{"formula": "orthorhombic tridymite (silicon(IV) oxide)", "sg": "C2221", "xc": "GGA-PBE", "lowest zone-centre optic mode frequency (negative when imaginary) [cm-1]": 46.97, "mean electronic dielectric constant ε_∞": 2.191, "directionally averaged long-wavelength refractive index": 1.480, "measured": "SiO2 (amorphous): refractive index = 1.46 (infrared); SiO2 (phase not stated): electronic permittivity = 2.3 (from n squared)"}
{"formula": "WCo2Al", "sg": "P4/mmm", "xc": "GGA-PBE", "lowest zone-centre optic mode frequency (negative when imaginary) [cm-1]": 150.6}
{"formula": "tetragonal caesium superoxide", "sg": "I4/mmm", "xc": "LDA", "lowest zone-centre optic mode frequency (negative when imaginary) [cm-1]": 154.7}
{"formula": "InGaPSb", "sg": "Pmm2", "case": "+2% (001) biaxial strain", "xc": "CHGNet 0.3.0 (machine-learned potential)", "remark": "doubtful: it relaxed to a cell whose proportions differ from the given one's by over 8%", "lowest zone-centre optic mode frequency (negative when imaginary) [cm-1]": 43.59}
{"formula": "PbZnSSe", "sg": "P3m1", "xc": "MACE-MPA-0 (machine-learned potential)", "lowest zone-centre optic mode frequency (negative when imaginary) [cm-1]": 26.36}
{"formula": "Ti6BiSb", "sg": "P-6m2", "xc": "SevenNet-l3i5 (machine-learned potential)", "lowest zone-centre optic mode frequency (negative when imaginary) [cm-1]": 73.67}
{"formula": "SnGe4Si", "sg": "C2", "xc": "PET-OMAD-S (machine-learned potential)", "lowest zone-centre optic mode frequency (negative when imaginary) [cm-1]": 28.23}
{"formula": "Sc2CuGa8", "sg": "P4/mmm", "xc": "PET-OMat-S (machine-learned potential)", "lowest zone-centre optic mode frequency (negative when imaginary) [cm-1]": 64.88}
{"formula": "Ga2AlAs3", "sg": "Imm2", "case": "+1.6% biaxial strain in the (001) plane, other dimensions held", "xc": "GFN1-xTB (tight binding)", "lowest zone-centre optic mode frequency (negative when imaginary) [cm-1]": 63.76}
{"formula": "alpha-cristobalite GeO2", "sg": "P41212", "case": "-0.5% uniaxial strain along [110]", "xc": "GGA-PBEsol", "lowest zone-centre optic mode frequency (negative when imaginary) [cm-1]": 69.58, "mean electronic dielectric constant ε_∞": 2.966, "directionally averaged long-wavelength refractive index": 1.722, "measured": "unstrained GeO2 (P42/mnm): electronic permittivity = 4.1 (in the basal plane); unstrained GeO2 (quartz, P3121): refractive index = 1.735"}
{"formula": "TiSnSi2O8", "sg": "P-4m2", "xc": "SevenNet-0 (machine-learned potential)", "lowest zone-centre optic mode frequency (negative when imaginary) [cm-1]": -106.9}
{"formula": "diantimony tritelluride", "sg": "R-3m", "xc": "LDA", "lowest zone-centre optic mode frequency (negative when imaginary) [cm-1]": 52.57}
{"formula": "WMoO6", "sg": "Cmm2", "case": "Cmm2 configuration 1 as starting geometry", "xc": "GGA-PBEsol", "lowest zone-centre optic mode frequency (negative when imaginary) [cm-1]": -38.76}
{"formula": "Cd5S2Se2Te", "sg": "I4mm", "xc": "PET-MAD-S 1.6 (machine-learned potential)", "lowest zone-centre optic mode frequency (negative when imaginary) [cm-1]": 29.90}
{"formula": "RuCoNi2Al4", "sg": "R-3m", "xc": "SevenNet-0 (machine-learned potential)", "lowest zone-centre optic mode frequency (negative when imaginary) [cm-1]": 109.7}
{"formula": "lead(II) titanate", "sg": "P4mm", "case": "+1.2% (100) biaxial strain", "xc": "LDA", "lowest zone-centre optic mode frequency (negative when imaginary) [cm-1]": 66.72, "mean electronic dielectric constant ε_∞": 7.456, "directionally averaged long-wavelength refractive index": 2.731, "measured": "unstrained PbTiO3 (P4mm): electronic permittivity = 7 (300 K), refractive index = 2.668 (ceramic, at 633 nm)"}
{"formula": "SrSc2HfO6", "sg": "R32", "xc": "SevenNet-0 (machine-learned potential)", "lowest zone-centre optic mode frequency (negative when imaginary) [cm-1]": -216.4}
{"formula": "wurtzite zinc monosulfide", "case": "+2% (0001) biaxial strain", "xc": "Stillinger-Weber (force field)", "lowest zone-centre optic mode frequency (negative when imaginary) [cm-1]": 88.21}
{"formula": "CdHgSTe", "sg": "R3m", "case": "+3% (0001) biaxial strain", "xc": "PET-OMAD-S (machine-learned potential)", "lowest zone-centre optic mode frequency (negative when imaginary) [cm-1]": 20.08}
{"formula": "In2BAsSb2", "sg": "P3m1", "xc": "PET-OMat-S (machine-learned potential)", "lowest zone-centre optic mode frequency (negative when imaginary) [cm-1]": 29.93}
{"formula": "cubic strontium titanium trioxide", "case": "+0.8% (001) biaxial strain", "xc": "GGA-PBE", "lowest zone-centre optic mode frequency (negative when imaginary) [cm-1]": -173.4, "mean electronic dielectric constant ε_∞": 6.361, "measured": "unstrained SrTiO3 (cubic perovskite, Pm-3m): electronic permittivity = 5.1 (single crystal, ellipsometry)"}
{"formula": "ScTaN2F2", "sg": "P-4m2", "xc": "GGA-PBE", "lowest zone-centre optic mode frequency (negative when imaginary) [cm-1]": -26.54}
{"formula": "Sn5SSe2Te2", "sg": "Cm", "xc": "PET-OMat-S (machine-learned potential)", "lowest zone-centre optic mode frequency (negative when imaginary) [cm-1]": 35.82}
{"formula": "Ni2AgSn", "sg": "Fm-3m", "xc": "r²SCAN", "lowest zone-centre optic mode frequency (negative when imaginary) [cm-1]": 145.2}